First-principles data

At the PBE+D3(BJ) level, tetragonal Zr2Pd3AlCl2 (I-4m2, no. 119) shows a formation energy from the elements of -0.89 eV/atom.

According to optB88-vdW, monoclinic Hf8C3N3 (C2/m, no. 12) (+2% biaxial strain in the (001) plane, other dimensions held) has a density of states N(E) averaged over approximately E_F ± 0.4 eV of 0.448 states/eV per atom.

According to RPBE, monoclinic Pt5RuGe2Si (Pm, no. 6) (+2% biaxial strain in the (100) plane) has a density of states N(E) averaged over approximately E_F ± 0.2 eV of 0.502 states/eV per atom.

At the PBE level, orthorhombic MgZnO2 (Pmn2_1, no. 31) shows a mass per unit volume of 4.115 g/cm³ and an average nearest-neighbor distance of 1.990 Å.

According to HSEsol, trigonal Al2NP (P3m1, no. 156) (at 3 GPa) has a theoretical energy band gap of 0.20 eV.

According to PBEsol, WMoAl10 (P312) (+1.12% shear strain between [11-20] and [1-100]) has an average nearest-neighbor distance of 2.737 Å, a shortest Al–neighbor distance in the first coordination shell of 2.730 Å and a maximum first-shell bond length around aluminum of 2.880 Å.

According to PBEsol, fcc Cu (at 3 GPa) has an a-axis length of 3.546 Å, a mass per unit volume of 9.469 g/cm³, an average nearest-neighbor distance of 2.507 Å, a shortest Cu–neighbor distance in the first coordination shell of 2.507 Å, a maximum first-shell bond length around copper of 2.507 Å and a volume change of -1.707 %. As measured, Cu (fc cubic, Fm-3m) at ambient pressure has a density of 8.96 g/cm³ (293 K). As measured, Cu (fcc, Fm-3m) at ambient pressure has a = 3.608 Å (293 K).

At the PET-OMat-S (machine-learned potential) level, rhombohedral ScTiN2 (R-3m, no. 166) shows a volume of 10.4 Å^3/atom.

According to PBE+D4, cubic BN (F-43m, no. 216) has a mean clamped-ion dielectric constant of 4.599. Experiment gives BN (F-43m) an electronic permittivity of 4.5.

According to LAK, Hf2MoN3 (P-3m1) (+2.4% biaxial strain in the (0001) plane, other dimensions held) has a density of states N(E) averaged over approximately E_F ± 0.2 eV of 0.473 states/eV per atom.

According to PET-OMAD-S (machine-learned potential), InAlAsSb (R3m) (-1.5% uniaxial strain along [0001]) has a volume of 28.4 Å^3/atom.

At the GW (G₀W₀@PBEsol) level, MgZn3O4 (P3m1) shows a theoretical energy band gap of 2.54 eV. As measured, Mg0.25Zn0.75O (alloy, wurtzite, P63mc) has a band gap of 3.8 eV (film, 300 K, optical absorption).